Simulation summary

crystal, symmetry, case, measured, theory, remark, result
V2WGe2, #127, -, -, SOGGA, -, average volume per atom 14.0 Å³ per atom
Sr3CuRuO6, C2/c, -, -, DFT (PBEsol), doubtful, largest local spin magnetic moment μ_spin 1.459 Bohr magnetons
In5Ga2Sb7, #160, -, -, DFT (PBEsol), -, K_0 44 GPa
Pb2Ge2SSe3, #65, -, -, TASK, doubtful: the gap is so narrow that the bands may be inverted, electron effective mass 0.14 mₑ
SrCa4Ag5, P4/mmm, +1% biaxial strain in the (001) plane, -, r2SCAN meta-GGA, -, density of states N(E) averaged over approximately E_F ± 0.2 eV 0.679 states/eV per atom; E_strained − E_unstrained 1.309 meV atom⁻¹; mean biaxial stress (tension positive) 0.763 GPa
Mg2Sb2O7, #12, -, -, r2SCAN meta-GGA, -, K_0 97 GPa
SiO2, #141, under uniaxial strain of +1% in the [100] direction, "unstrained SiO2 (P42/mnm): optical gap = 8.75 eV (single crystal, 290 K, optical absorption threshold)", HSE06 hybrid DFT, -, calculated smallest direct gap 7.453 eV
ReCo3, #194, using the ReIr3 cell parameters, -, DFT (PBEsol), -, Debye temperature from elastic constants 318.8 K
S, #154, (11-20) in-plane biaxial strain of +1.5%, -, DFT-LDA, doubtful: it relaxed to a cell whose proportions differ from the given one's by over 8%, hole effective mass (harmonic mean over directions) 1.181 mₑ; E_strained − E_unstrained 2.420 meV atom⁻¹; mean biaxial stress (tension positive) 1.283 GPa
Ni2Mo3O8, #186, (0001) in-plane biaxial strain of -1%, "unstrained Ni2Mo3O8 (polar hexagonal A2Mo3O8 (kamiokite type), P63mc): band gap = 1.7 eV (single crystal, optical transmittance)", DFT (PBEsol), doubtful: this method may have relaxed the cell to another structure than the given one, calculated bandgap 0.00 eV
RuCo5Cu2, #71, sheared by +4.5% between the [001] and [100] axes, -, r2SCAN meta-GGA, -, net magnetization 1.35 μB per atom
Ba3Y2MoO9, #164, -, -, DFT (PBEsol), -, hole effective mass (harmonic mean over directions) 1.177 mₑ